First-principles data

According to PET-OMat-S+D3(BJ) (machine-learned potential), CsAuC2 (P42/mmc) has a volume of 29.7 Å^3/atom. At the PBEsol level, Cd2 Gd1 (Fd-3m) (in the Mg$_2$Gd lattice) shows a magnetic moment of 2.48 μB per atom. At the SevenNet-0 (machine-learned potential) level, Fe1 Mn14 Sn1 (Amm2) shows an incompressibility of 248 GPa. According to PBEsol, Ti (R-3m) (uniaxial strain ε = -1.6% along [1-100]) has a volume of 16.6 Å^3/atom. Measurements on unstrained Ti (P63/mmc) find a volume of 17.66 Å³/atom (diffraction). According to PBEsol, Ta7Pt6 (R-3m) has a C33 of 479.2 GPa, a C44 of 94.35 GPa, a ν (Hill average) of 0.288, a speed of sound (longitudinal, polycrystalline) of 4.869 km s⁻¹, a transverse acoustic velocity v$_T$ in polycrystalline form of 2.656 km s⁻¹ and an elastic-constant Debye temperature T$_D$ of 346.5 K. According to PBEsol, Co3Ni2 (P4/mmm) (+0.75% biaxial strain in the (110) plane) has a volume of 10.5 Å^3/atom. At the r2SCAN level, La1 Mn1 P2 Ru1 (F222) shows a mass density of 7.026 g cm⁻³, an average nearest-neighbor distance of 2.421 Å, a lattice parameter along the a axis of 5.649 Å, a unit-cell parameter b of 10.58 Å and a c-axis lattice parameter of 16.94 Å. According to PBEsol, Al4 As1 Au3 Ba2 (P-4m2) has a lowest zone-centre optic mode frequency (negative when imaginary) of 37.93 cm^-1. According to r2SCAN+rVV10, Ag1 In9 Ni5 (P31m) has a N(E) within ~0.4 eV of E$_F$ of 0.287 states/eV per atom. According to PET-MAD-S 1.6 (machine-learned potential), Al1 As2 In3 N2 (P3m1) has a formation enthalpy of -0.07 eV per atom. According to HSEsol, As1 La1 O4 (I4$_1$/amd) (-3% isotropic strain within the (001) plane) has a calculated energy gap of 5.99 eV. According to HSE06, Cu6 Pt1 (R-3) has a calculated energy gap of 0.00 eV. According to vdW-DF-cx, C$_6$H$_6$S$_6$ (P2$_1$/c) (under an applied pressure of 6 GPa) has an electron band mass of 1.38 m_e. According to MACE-MPA-0 (machine-learned potential), Cu3 O8 P2 (P-1) (remark: not the ground state; doubtful: it relaxed to a cell whose proportions differ from the given one's by over 8%) has an isotropic shear modulus μ (Hill approximation) of 25.85 GPa, an aggregate Young's modulus Y (VRH) of 64.13 GPa, a ν (Hill average) of 0.241, a speed of sound (longitudinal, polycrystalline) of 4.404 km s⁻¹, a transverse acoustic velocity v$_T$ in polycrystalline form of 2.574 km s⁻¹ and an elastic-constant Debye temperature T$_D$ of 366.6 K. According to r2SCAN, Cr1 Mn2 Pd1 (Fm-3m) has a magnetic moment of 3.10 μB per atom. According to MGGAC, half-Heusler VCoSb (↑↑↓↓ spin order) has a magnetic moment of 0.00 μB per atom. Experimentally, VCoSb (C1b, F-43m) has a saturation moment per atom of 0.06 μB (annealed at 850 C, weak itinerant ferromagnet, static magnetization). At the PBEsol level, Ag3 Hf1 Rh8 (P3m1) shows a C33 of 327.0 GPa, a C44 of 36.34 GPa, a ν (Hill average) of 0.370, a speed of sound (longitudinal, polycrystalline) of 4.942 km s⁻¹, a transverse acoustic velocity v$_T$ in polycrystalline form of 2.244 km s⁻¹ and an elastic-constant Debye temperature T$_D$ of 303.0 K. At the LDA level, Nb3Ta7 (C2/m) shows a N(E) within ~0.2 eV of E$_F$ of 1.400 states/eV per atom. According to rev-vdW-DF2, CdSiN2 (P-6m2) has a calculated energy gap of 0.00 eV. At the PBEsol level, YTiF6 (Fm-3m) (-1% biaxial strain in the (110) plane) shows a magnetic moment of 0.12 μB per atom. According to PBEsol, Br6 Cs2 Th1 (Fm-3m) (remark: doubtful) has an electron band mass of 8.12 m_e. According to OFR2, ZrGe (Pnma) (at 8 GPa) has a N(E) within ~0.2 eV of E$_F$ of 0.225 states/eV per atom. According to SevenNet-0 (machine-learned potential), Ag1 Cu3 Pb2 Te6 (P1) (uniaxial strain ε = -1.5% along [001]) has an E(ε) − E(0) of 0.120 meV per atom and an axial stress under uniaxial loading (tensile positive) of -0.112 GPa. At the rev-vdW-DF2 level, Ag3 Pt1 Sc4 (P4/mmm) (remark: doubtful: it includes the strain energy of another functional's geometry) shows a formation enthalpy of -0.54 eV per atom.